First-principles data

When MgAl2S4 (magnesium thioaluminate) (R-3m) is calculated with r2SCAN+rVV10, the calculated band gap is 2.45 eV. Experiment gives MgAl2S4 (Pnma) a band gap of 4.33 eV (single crystal, 13 K, optical absorption).
When Ag2BeGeO4 (Pc) is calculated with r2SCAN, the volume is 11.9 Å³/atom.
When Mg3ZnS4 (P-43m) is calculated with AMSET (on r2SCAN's bands), the mobility of electrons in the photodiode is 161.9 cm²/(V s) and the mobility of holes in the photodiode is 12.1 cm²/(V s).
We ran r2SCAN+rVV10 on Mg2TeSe (R3m) and found that its energy of formation is -1.21 eV/atom.
When Mn6Ga2C (Fm-3m) is calculated with r2SCAN, the net moment is 0.00 μB/atom.
We ran r2SCAN+U on KNiIO6 (potassium nickel(IV) periodate) (P312) and found that its shear modulus is 33 GPa and its Young's modulus is 85 GPa.
When a (11-1) slab of HgCdO2 (C2/m) is calculated with r2SCAN+rVV10, the ionization energy is 5.48 eV.
We ran r2SCAN+rVV10 on a (201) slab of Tl3AlCl6 (Cmc21) and found that its surface energy is 0.19 J/m2.
When the (0001) surface of PbHfO3 (R-3) is calculated with r2SCAN+rVV10, the surface energy is 0.17 J/m2.
We ran r2SCAN+rVV10 on Sc6NiTe2 (P-62m) and found that its largest atomic moment is 0.06 μB, its magnetisation is 0.04 T and its size of the spin polarisation at Fermi level is 19 %.
We ran r2SCAN on a (101) slab of Sm2Ir2Cu (Immm) and found that its work function is 2.86 eV.
When Sr3Al2N4 (Pnna) is calculated with r2SCAN, the volume is 15.7 Å³/atom.
We ran G0W0@r2SCAN on rock-salt sodium chloride and found that its calculated excess of the least direct gap over the band gap by G0W0, before the exciton is 0.00 eV.
We ran r2SCAN on the (116) surface of In2AlAs3 (I-4m2) and found that its ionization energy is 5.29 eV.
We ran Meep, on r2SCAN+rVV10 with the gap of HSE06 on ZrPdSn (F-43m) and found that its wire-grid extinction ratio at 193 nm is 22.1 dB and its wire-grid transmittance at 193 nm is 34 %.
When Hf2MoIr (Fm-3m) is calculated with r2SCAN, the shear modulus is 88 GPa and the Young's modulus is 231 GPa.
When a (100) slab of Hf4CN (I41md) is calculated with r2SCAN, the work function is 3.55 eV.
We ran r2SCAN+rVV10 on the (001) surface of AgIn5Se8 (P-42m) and found that its surface energy is 0.30 J/m2.
When CsSbS2 (P21/c) is calculated with r2SCAN+rVV10, the net moment is 0.00 μB/atom.
When YInSe3 (R3m) is calculated with AMSET (on HSE06's bands), the mobility of electrons in the photodiode is 126.7 cm²/(V s) and the mobility of holes in the photodiode is 20.9 cm²/(V s).
We ran r2SCAN on a (110) slab of Ti2GaSi3 (Amm2) and found that its surface energy is 1.77 J/m2.
We ran r2SCAN on Zr4Se (P2/c) and found that its bulk modulus is 95 GPa.
We ran Boltzmann equation in PET-MAD, on a structure that the potential relaxed and DFT didn't on Cd5Te4S (R3m) (temperature: 300) and found that its mean lattice thermal conductivity at 300 K by the Boltzmann equation in a learned potential is 2.84 W/(m K), its lattice thermal conductivity in its best direction at 300 K by the Boltzmann equation in a learned potential is 3.07 W/(m K), its lattice thermal conductivity in its worst direction at 300 K by the Boltzmann equation in a learned potential is 2.72 W/(m K), its ratio of the best direction's lattice thermal conductivity to the worst's at 300 K by the Boltzmann equation in a learned potential is 1.13, its mean lattice thermal conductivity with one isotope of each element at 300 K by the Boltzmann equation in a learned potential is 2.86 W/(m K) and its mean width of the phonons, as a share of their frequency, at 300 K by the Boltzmann equation in a learned potential is 3.70 %.
When perovskite gadolinium orthogallate is calculated with Meep, on r2SCAN with the gap of HSE06, the wire-grid extinction ratio at 193 nm is 15.0 dB and the wire-grid transmittance at 193 nm is 36 %.